Calculated properties

SnSi2Ge3 (I-4m2, no. 119), +3% biaxial strain in the (001) plane; DFT-PBE; lattice constant a: 4.216 Å; lattice constant c: 17.03 Å; density: 4.309 g/cm³; mean distance to the nearest neighbour: 2.515 Å; shortest distance from Sn to its first shell of neighbours: 2.650 Å; longest distance from Sn to its first shell of neighbours: 2.650 Å
Ga6PdLa (P4/mmm, no. 123); DFT-PBE; lattice constant a: 4.432 Å; lattice constant c: 7.998 Å; density: 7.016 g/cm³; mean distance to the nearest neighbour: 2.656 Å; shortest distance from Pd to its first shell of neighbours: 2.600 Å; longest distance from Pd to its first shell of neighbours: 2.600 Å [measured: a = 4.376, c = 7.923 Å (single crystal, single-crystal X-ray diffraction)]
ordered Hf0.25Zr0.75O2 (I-42m, no. 121), +0.5% uniaxial strain along [001]; DFT-PBE; lattice constant a: 5.109 Å; lattice constant c: 10.59 Å; density: 6.972 g/cm³; mean distance to the nearest neighbour: 2.070 Å; shortest distance from Hf to its first shell of neighbours: 2.061 Å; longest distance from Hf to its first shell of neighbours: 2.061 Å
CuAl5Ir (P-6m2, no. 187), +1.5% biaxial strain in the (0001) plane; DFT-PBE; lattice constant a: 2.921 Å; lattice constant c: 29.36 Å; density: 5.983 g/cm³; mean distance to the nearest neighbour: 2.640 Å; shortest distance from Al to its first shell of neighbours: 2.584 Å; longest distance from Al to its first shell of neighbours: 2.921 Å
Si6C5Ge (Cm, no. 8), at 8 GPa; DFT-PBE; lattice constant a: 16.78 Å; lattice constant b: 3.111 Å; lattice constant c: 5.589 Å; density: 3.630 g/cm³; mean distance to the nearest neighbour: 1.911 Å; shortest distance from Ge to its first shell of neighbours: 2.201 Å
ordered Mg0.25Cd0.25Zn0.5S (P3m1, no. 156); DFT-r2SCAN; lattice constant a: 3.936 Å; lattice constant c: 12.96 Å; density: 3.778 g/cm³; mean distance to the nearest neighbour: 2.376 Å; shortest distance from Zn to its first shell of neighbours: 2.327 Å; longest distance from Zn to its first shell of neighbours: 2.387 Å
RuSbAs (Pmn2_1, no. 31), +1% biaxial strain in the (010) plane; DFT-PBE; lattice constant a: 3.155 Å; lattice constant b: 6.473 Å; lattice constant c: 5.808 Å; density: 8.338 g/cm³; mean distance to the nearest neighbour: 2.539 Å; shortest distance from As to its first shell of neighbours: 2.485 Å [measured: unstrained RuSbAs (loellingite, Pnnm): density = 8.45 g/cm³ (298 K)]
Mo3NbS7Se (Pm, no. 6), -3% biaxial strain in the (001) plane; r2SCAN+D3(BJ); lattice constant a: 5.431 Å; lattice constant b: 3.135 Å; lattice constant c: 12.39 Å; density: 5.385 g/cm³; mean distance to the nearest neighbour: 2.401 Å; shortest distance from Mo to its first shell of neighbours: 2.382 Å
LiMnSn2F11 (C2/m); PBE+U; lattice constant a: 8.990 Å; lattice constant b: 6.705 Å; lattice constant c: 7.894 Å; β of the conventional cell: 116.8 °
Mg4As2O9 (P-3), at 6 GPa; DFT-PBE; lattice constant a: 5.020 Å; lattice constant c: 13.44 Å; density: 4.427 g/cm³; mean distance to the nearest neighbour: 1.879 Å; shortest distance from As to its first shell of neighbours: 1.770 Å; longest distance from As to its first shell of neighbours: 1.934 Å
NiCoFe2B4 (Pm, no. 6); DFT-PBEsol; lattice constant a: 3.940 Å; lattice constant b: 2.986 Å; lattice constant c: 5.207 Å; density: 7.389 g/cm³; mean distance to the nearest neighbour: 1.950 Å; β of the conventional cell: 90.85 °
Ga5PSb4 (P4/mmm), at 6 GPa; DFT-r2SCAN; lattice constant a: 3.498 Å; density: 7.248 g/cm³; mean distance to the nearest neighbour: 2.890 Å; longest distance from Sb to its first shell of neighbours: 3.498 Å; change in volume: -8.578 %
ordered Hf0.5Ti0.5N (P4/mmm, no. 123); DFT-PBE; lattice constant a: 3.128 Å; lattice constant c: 13.23 Å; density: 9.792 g/cm³; mean distance to the nearest neighbour: 2.132 Å
Mg3P2 (P-3m1, no. 164), -0.5% biaxial strain in the (0001) plane; DFT-PBEsol; lattice constant a: 4.116 Å; lattice constant c: 6.501 Å; density: 2.348 g/cm³; mean distance to the nearest neighbour: 2.570 Å; shortest distance from P to its first shell of neighbours: 2.510 Å; longest distance from P to its first shell of neighbours: 2.813 Å [measured: unstrained Mg3P2 (Ia-3): density = 2.055 g/cm³]
W3Ti2HfN6 (P3m1, no. 156), +1% biaxial strain in the (0001) plane; DFT-r2SCAN; lattice constant a: 2.919 Å; lattice constant c: 16.87 Å; density: 12.14 g/cm³; mean distance to the nearest neighbour: 2.183 Å; shortest distance from W to its first shell of neighbours: 2.202 Å; longest distance from W to its first shell of neighbours: 2.217 Å
TaWSe4 (P-6m2), +1.5% biaxial strain in the (0001) plane; rev-vdW-DF2; lattice constant a: 3.426 Å; lattice constant c: 12.90 Å; density: 8.618 g/cm³; mean distance to the nearest neighbour: 2.586 Å; shortest distance from Se to its first shell of neighbours: 2.571 Å; longest distance from Se to its first shell of neighbours: 2.601 Å [measured: unstrained W0.50Ta0.50Se2 (alloy, CdCl2 type, R-3m): density = 8.999 g/cm³ (powder, X-ray density)]